DFT results

1. beta-GaS (P63/mmc): PBE+D3(BJ) mean atomic volume 21.5 A^3/atom [lab value: volume 21.57 Å³/atom (diffraction)]
2. FeCoNi (P3m1), uniaxial [0001] strain of +3%, laterally clamped: DFT-PBEsol nearest-neighbor distance averaged over all atoms 2.457 Å, shortest Ni–neighbor distance in the first coordination shell 2.457 Å, d_max from Ni to its first coordination shell 2.526 Å
3. AgYO2 (P63/mmc), biaxially strained by -1.5% in the (11-20) plane: DFT-PBE calculated lowest direct band-gap energy E_dir 3.048 eV
4. Ta3Nb2VN6 (P-6), -1% [0001] uniaxial strain: DFT-PBEsol mean atomic volume 10.9 A^3/atom